Simulation summary

Within PBEsol ΔSCF, scaled to measurement, tetragonal LuYO2I2 (space group P4mm, No. 99) is found to have a lowest Ce³⁺ 4f–5d absorption energy of 3.16 eV and a Ce³⁺ 5d–4f emission energy of 3.01 eV.